Simulation summary

HSE06@PBE predicts that an ultrathin sheet of BiSbS<sub>3</sub> (R3m) (3-layer slab) (remark: doubtful) has an ionisation energy of 6.0 eV.
PBE gives the (110) surface of B2 RuAl (Pm-3m) (6.3 Å film) a density of states N(E) averaged over approximately E<sub>F</sub> ± 0.2 eV of 0.911 states/eV per atom.
PET-MAD-S 1.6 (machine-learned potential) gives a Ge-on-Sn substitution in zinc blende Sn<sub>0.5</sub>Si<sub>0.5</sub> (substituted fraction x = 1/16) a substitutional energy of -0.1 eV.
PBEsol gives ordered GeS<sub>0.75</sub>Se<sub>1.25</sub>(100) surface (C2) (5.1 Å thick film) an electron affinity (EA) of 4.4 eV.
PBEsol predicts that a neutral Ga vacancy in delafossite CuGaO2 (R-3m) (28-atom cell) has a net spin magnetic moment per cell of 2.999 μB and a maximum site-projected spin moment of 0.269 μB.
LDA gives MnFeNi<sub>2</sub>(110) surface (Pmmm) (4.0 Å thick film) (remark: not the ground state) a density of states N(E) averaged over approximately E<sub>F</sub> ± 0.2 eV of 0.999 states/eV per atom, a DOS spin polarization near E<sub>F</sub> of -46.64 % and a maximum site-projected spin moment of 3.578 μB.
rev-vdW-DF2 predicts that an In-on-Mo substitution in ordered W<sub>0.5</sub>Mo<sub>0.5</sub>S<sub>0.5</sub>Te<sub>1.5</sub> (P3m1) (substituted fraction x = 1/4) (remark: doubtful: the moment doesn't fit the electron count, so bands are partly filled on this k-mesh) has a net spin magnetic moment per cell of 0.779 μB and a maximum site-projected spin moment of 0.086 μB.
LDA predicts that zinc blende CuCl(110) surface (F-43m) (11.2 Å thick film) (remark: doubtful: it includes the strain energy of another functional's geometry) has a surface energy σ of 0.1 J m-2.
PBE predicts that rutile HfO<sub>2</sub>(001) surface (P4<sub>2</sub>/mnm) (4.8 Å thick film) has a theoretical band-gap energy of 2.5 eV. Measurements on bulk HfO2 (phase not stated) find a band gap of 6.0 eV.
PBEsol predicts that WMo (P2/m) has an average volume per atom of 16 Å³ per atom.
PBEsol predicts that the (001) surface of LaNbO4 (I41/a) (8.6 Å film) has an electron affinity (EA) of 3.0 eV.
PBEsol predicts that SiC (P6<sub>3</sub>/mmc) has an average volume per atom of 8 Å³ per atom. Experimentally, SiC (R3m) has a volume of 10.33 Å³/atom (diffraction).